crystal, symmetry, system, theory, remark, computed Eg [eV], experiment
Sc2TaNbO8, No. 3, with the lattice vectors of Lu2TaNbO8, SCAN, -, 3.78, -
ordered W0.25Mo0.75, No. 225, 5 GPa, PBEsol+DMFT, -, 0.00, -
MgLi2SiS2Se2, No. 6, "Pm chemical order, 58% hetero-pairs", r2SCAN, -, 3.24, -
C16H12N8Se2, No. 2, 1.5 GPa, LDA, -, 1.87, -
CaCdOS, No. 186, +1.5% uniaxial strain parallel to [0001], MN12-SX, -, 2.62, -
RbAgBr3, No. 87, +2% uniaxial strain parallel to [100], HSE06, -, 0.00, -
PbGe3, No. 115, -, HSEsol, -, 0.00, -
UCo4B, No. 191, -, TM, doubtful, 0.00, -
anatase-type ZrO2, -, -, HSE06, -, 5.59, ZrO2 (P21/c): band gap 5.5 eV
H-type La2Si2O7, -, -1.6% uniaxial strain parallel to [010], AM05, -, 4.82, -
Sr2AgBi, No. 221, -, HSE06, -, 0.00, -
MoZn, No. 139, biaxially strained by +1% in the (100) plane, HSE06, -, 0.00, -
Ga4NP2As, Pmm2, -, r2SCAN0, -, 1.90, -
Ti2Ni4CdGa, P4/mmm, on the lattice of Ti2Ni4InGa, HSEsol, doubtful: it relaxed to a cell whose proportions differ from the given one's by over 8%, 0.00, -
Cu4AlGa2BS8, No. 5, -, PBE0, -, 3.45, -
LaVO3, No. 74, -, HSE12, doubtful, 3.10, "LaVO3 (perovskite, Pnma): optical gap 1.0 eV (approximate value)"
HfZr2STe5, No. 8, -, rev-vdW-DF2, -, 0.00, -
Hf5Zn4Al, No. 123, -, HSE12s, -, 0.00, -
ordered Hf1.5Zr0.5C, No. 6, +2% uniaxial strain parallel to [010], PBEsol, -, 0.00, -
Ti3MoCu4, No. 166, -, PBEsol, -, 0.00, -
Y2Cr2C3, No. 12, -, PBEsol+DMFT, -, 0.00, -
U2Hf, No. 191, -, LDA, -, 0.00, -
HgSiSe, No. 156, 3 GPa, PBEsol, -, 0.00, -
CaC2, No. 2, -, GW (G₀W₀@PBE), -, 3.11, -